Calculated properties

1. Y2Ir3Zn [R-3m]: AM05 density of states within about 0.2 eV of the Fermi energy 0.689 states/eV per atom
2. Ag3Au5 [Amm2]: HSE06 hybrid DFT mean atomic volume 17.6 Å^3/atom
3. Sc4CSe3 [Cmmm]: DFT (PBEsol) density of states within about 0.2 eV of the Fermi energy 0.365 states/eV per atom, polycrystalline shear modulus in the Voigt-Reuss-Hill approximation 67.67 GPa, modulus of elasticity (Hill average) 166.2 GPa, Voigt-Reuss-Hill Poisson ratio ν_VRH 0.228, speed of sound (longitudinal, polycrystalline) 6.206 km s⁻¹, polycrystalline transverse sound velocity 3.683 km s⁻¹
4. TiGeO4 [P21212], lattice parameters set to SnGeO4 values: DD-RSH-CAM theoretical direct gap E_g,dir 4.747 eV
5. CaSrBa2O4 [P2/m], shear strain of +5.4% between the [100] and [010] directions: MS1 theoretical direct gap E_g,dir 2.827 eV
6. ZnY3Mg3Si2 [P-62m]: r2SCAN meta-GGA ΔH_f -0.58 eV/atom
7. Ge2BiGaTe5 [Cm]: PET-OMat-S (machine-learned potential) (remark: without LO-TO splitting) highest phonon wavenumber at q = 0 (without LO–TO splitting) 192 cm-1
8. SrN6 [Fddd]: HSE06 hybrid DFT theoretical bandgap energy 5.00 eV
9. NbZr3Ta8 [C2/m]: PET-OMAD-S (machine-learned potential) mean atomic volume 18.6 Å^3/atom
10. MoWS4 [P-6m2]: HSE06+D3(BJ) theoretical bandgap energy 1.37 eV; vs experiment: MoWS4 (alloy, P63/mmc): band gap 1.4 eV (photoluminescence at ambient conditions)
11. Mo3Ti [Immm]: DFT (PBEsol) lowest zone-center optical phonon frequency (negative if imaginary) 190.0 cm-1, electron-phonon coupling strength λ 0.305, electronic mean free path at room temperature 11.43 nm
12. CaPb2Te3 [Immm]: DFT-LDA hole effective mass m_h* harmonically averaged over directions 0.153 mₑ